Ag5Mn2Sb (space group I4/mmm), on the lattice of Pd5Mn2Sb by r2SCAN+rVV10 → net magnetization 0.0 Bohr magnetons per atom
HoTlSe₂ (space group R3̄m, #166) by GGA-PBEsol → net magnetization 1.0 Bohr magnetons per atom
MnCoGe (space group Pnma, #62) by r²SCAN → net magnetization 1.3 Bohr magnetons per atom [lab value: saturation moment per atom = 1.287 μB (orthorhombic TiNiSi-type, literature measurement)]
GeCu₂O₄ (space group C2/c, #15), (110) biaxial strain, ε = -1.5% by HSE → net magnetization 0.0 Bohr magnetons per atom